Al$_{3}$LaO$_{12}$Sr$_{3}$Ta [No. 38] (-0.8% uniaxial strain along [100]) was studied in MACE-MPA-0 (machine-learned potential), where its total energy per atom referenced to zero strain equals 0.558 meV per atom and its uniaxial normal stress (compression negative) equals -1.917 GPa.

Within PBEsol, AlAs$_{2}$In$_{6}$P$_{5}$ [No. 107] is found to have a D(E) averaged from about 0.4 eV below to about 0.4 eV above E$_{F}$ of 0.415 states/eV per atom.

Within HSE06, a sheet of InSbSeTe2 is found to have an ionisation energy of 5.31 eV.

rock-salt ZrS [Fm-3m] was studied in BLYP, where its formation energy equals -1.45 eV atom⁻¹.

gamma-N$_{4}$Si$_{3}$ (+1.6% biaxial strain in the (110) plane, other dimensions held) was studied in r2SCAN, where its computed smallest direct gap equals 3.728 eV. Experimentally, unstrained N4Si3 (cubic spinel, Fd-3m) has a band gap of 4.8 eV (powder, soft X-ray absorption and emission spectroscopy).

Within PBE, NiAgIn2 [P2/m] (remark: doubtful: it includes the strain energy of another functional's geometry) is found to have a formation energy of -0.06 eV atom⁻¹.

Within r2SCAN, HfSe$_{4}$Zr [No. 11] (-3% uniaxial strain along [100], other dimensions held) is found to have a m$_{e}$* of 0.37 m0.

A 2D sheet of Se$_{2}$Te$_{2}$TiV was studied in PBE, where its D(E) averaged from about 0.2 eV below to about 0.2 eV above E$_{F}$ equals 0.529 states/eV per atom, its spin polarisation in the vicinity of the Fermi level equals 41.25 % and its largest atomic spin magnetic moment equals 1.161 Bohr magnetons.